Simulation summary

compound  symmetry  lab value  functional  remark  result
cubic perovskite BaZrO3  -  highest zone-centre phonon = 520 cm⁻¹ (cubic perovskite, ceramic, IR spectroscopy)  r²SCAN  without LO-TO splitting  highest Γ-point phonon frequency 495 cm-1
Ge3S4Te2  P-3m1  -  HSE  -  computed VBM–CBM gap 0.00 eV